{"formula": "potassium metatitanate", "sg": "Cmcm", "xc": "DFT-r2SCAN", "atomic volume [Å³/atom]": 16}
{"formula": "Cu4MgY(110) surface", "sg": "F-43m", "xc": "DFT-r2SCAN", "surface formation energy [J/m^2]": 1.6}
{"formula": "W3VNi2Cu2O16", "sg": "P1", "xc": "DFT-r2SCAN", "formation energy [eV/atom]": -1.8}
{"formula": "InSc2Au2AgO6(13-2) surface", "sg": "C2/m", "xc": "DFT-r2SCAN", "ionization potential (IP) [eV]": 5.3}
{"formula": "CuPt2B(130) surface", "sg": "Cmcm", "xc": "DFT-r2SCAN", "molecular H2O adsorption energy (DFT, r2SCAN) [eV]": -0.52}
{"formula": "SiB4CP4(20-3) surface", "sg": "Cm", "xc": "r²SCAN+rVV10", "remark": "may be polar", "surface formation energy [J/m^2]": 2.5}
{"formula": "YNi7O12", "sg": "Im-3", "case": "(110) surface", "xc": "DFT-r2SCAN", "remark": "on the second side of (110), next to Ni and O", "dissociative chemisorption energy of H2 with fragments on neighbouring sites at the r²SCAN level [eV]": -1.27}
{"formula": "Pt4IrCo4", "sg": "Cmmm", "xc": "DFT-r2SCAN", "atomic volume [Å³/atom]": 14}
{"formula": "Li6MgTe4", "sg": "Fd-3m", "xc": "r²SCAN+rVV10", "magnetic moment [μB per atom]": 0.0}
{"formula": "Ir4Ni12Ge10BAs5", "sg": "P1", "xc": "r²SCAN-L", "formation energy [eV/atom]": -0.2}
{"formula": "Os15NiAs32", "sg": "C2/m", "xc": "DFT-r2SCAN", "formation energy [eV/atom]": -0.3}
{"formula": "CeGeAsO6", "sg": "P312", "xc": "DFT-HSE06", "remark": "the magnetic order is undecided", "largest site-resolved magnetic moment [μ_B]": 0.95, "net magnetization [T]": 0.11, "E(lowest non-FM order) − E(FM) [meV per magnetic atom]": 0.0}
{"formula": "InSb2Se3S3", "sg": "P-3m1", "xc": "r²SCAN+rVV10", "magnetic moment [μB per atom]": 0.0}
{"formula": "Li2Al2TiSi3O12", "sg": "P21", "xc": "DFT-r2SCAN", "ρ_calc [g/cm³]": 2.38, "decomposition energy (negative if stable) [meV/atom]": 55, "energy of cohesion [eV/atom]": 6.18}
{"formula": "IrTe", "sg": "P-3m1", "xc": "r²SCAN+D4", "ρ_calc [g/cm³]": 11.26, "electronic DOS g(E_F) [per eV per atom]": 0.691}
{"formula": "BiAsO4", "sg": "P21/m", "xc": "DFT-HSE06", "atomic volume [Å³/atom]": 15, "lab value": "BiAsO4 (P21/c): volume 13.35 Å³/atom (diffraction)"}